Calculations on trigonal LaAgOS [No. 156] with HSE06+D3(BJ) yield a computed bandgap of 1.1 eV. With DFT (PBEsol), we obtain for tetragonal BaMg2Pb2 [No. 129] a computed bandgap of 0.0 eV. Calculations on monoclinic Li2Ag3F6 [No. 12] (using the Li2Cu3F6 cell parameters) with DFT (PBEsol) yield a computed bandgap of 0.0 eV. With HSE06@PBE, we obtain for rhombohedral Li2TaNbO6 [No. 146] a computed bandgap of 5.4 eV. Calculations on Al5InAs3P3 [P1] (+3.6% uniaxial strain along [100], other dimensions held) with PBE0@PBE yield a computed bandgap of 2.7 eV. Calculations on rhombohedral In2HN [No. 160] (using the Li2HN cell parameters) with DFT (PBE) yield a computed bandgap of 0.0 eV. With HSEsol, we obtain for trigonal Pb2SnHf3O9 [No. 164] a computed bandgap of 3.1 eV. Measurements on SiO2 (P42/mnm) find an optical gap of 8.75 eV (single crystal, 290 K, optical absorption threshold). With r2SCAN meta-GGA, we obtain for stishovite (SiO2) a computed bandgap of 6.4 eV. With HSE06 hybrid DFT, we obtain for tetragonal CdZnO2 [No. 99] (using the CdSnO2 cell parameters) a computed bandgap of 0.0 eV. Calculations on CsO3Cl [R3m] (on the lattice of RbO3Cl) with DFT-LDA yield a computed bandgap of 4.7 eV. With DFT (PBEsol), we obtain for trigonal InGa5As6 [No. 157] a computed bandgap of 0.2 eV. As measured, MoO3 (orthorhombic alpha-MoO3, Pnma) has a band gap of 3.2 eV. Calculations on MoO3-II [No. 11] with optB88-vdW yield a computed bandgap of 1.9 eV.